DFT results

According to MACE-MPA-0 (machine-learned potential), ScNb3Al12 in P4mm, #99 has a bulk modulus K of 126 GPa.
At the PBE level, InGaPAs in P3m1, #156 (keeping the InGaPSb lattice) shows a mean nearest-neighbor separation of 2.616 Å and an average distance from the As site to its 4 nearest neighbors of 2.665 Å.
According to PW91, rock-salt scandium(III) nitride has a longitudinal sound velocity vl (polycrystalline) of 9.826 km/s, a transverse acoustic velocity vT in polycrystalline form of 6.070 km/s and a Debye temperature from elastic wave velocities of 883.0 K. Experimentally, it has a Debye temperature of 721 K.
At the PBEsol level, GeTeSe4 in Cmmm (at 6 GPa) shows a volumetric mass density of 5.959 g/cm3, a mean nearest-neighbor separation of 2.542 Å and a change in cell volume of -8.960 %.
At the GLLB-SC level, AlSb in F-43m shows a calculated band gap of 2.10 eV. Experimentally, AlSb (F-43m) has a band gap of 1.63 eV (300 K).
According to r2SCAN, Pb3AsPO8 in R3m, #160 has an electron effective mass of 0.60 m0.
At the vdW-DF2 level, hexagonal close-packed titanium shows an average volume per atom of 18.1 Å³/atom. In the lab, it shows a volume of 17.64 Å³/atom (diffraction).
At the PET-OMat-S (machine-learned potential) level, Ga4Al3N7 in R3m shows an average volume per atom of 11.3 Å³/atom.
At the SevenNet-l3i5 (machine-learned potential) level, Sr2AlTaO6 (strontium aluminum tantalate) in P4/mmm, #123 (under biaxial strain of +1% in the (001) plane) shows an elastic strain energy of 2.644 meV/atom and a mean in-plane stress σ∥ (positive = tensile) of 3.379 GPa.
According to PBE, CdInGaO4 in Imma, #74 (remark: doubtful) has a hole eff. mass (directional harmonic avg.) of 1.445 m0.
According to PW91, CaF2 (calcium difluoride) in P4_2/mnm, #136 (under biaxial strain of +1.2% in the (001) plane) has an average volume per atom of 16.4 Å³/atom. Experiment gives unstrained CaF2 (Fm-3m) a volume of 13.59 Å³/atom (diffraction).
According to PBE, CaZnPI in R3m, #160 has an electron effective mass of 0.51 m0.
According to PET-OMat-S (machine-learned potential), ordered Ta0.75Nb0.25N in Pmm2, #25 has a Voigt–Reuss–Hill shear modulus of 218.5 GPa and a polycrystalline Young's modulus (Hill) of 539.1 GPa.
According to HSE06@PBE, tetragonal BaO2 in I4/mmm (-2% biaxial strain in the (110) plane) has a calculated Eg (direct) of 3.909 eV.
At the PET-OMAD-S (machine-learned potential) level, In2Ga2N3As in Pm, #6 shows an average volume per atom of 15.9 Å³/atom.
According to HSE06@PBE, C3Si in P3m1 (+1.2% shear strain between [0001] and [1-100]) has a calculated Eg (direct) of 4.663 eV.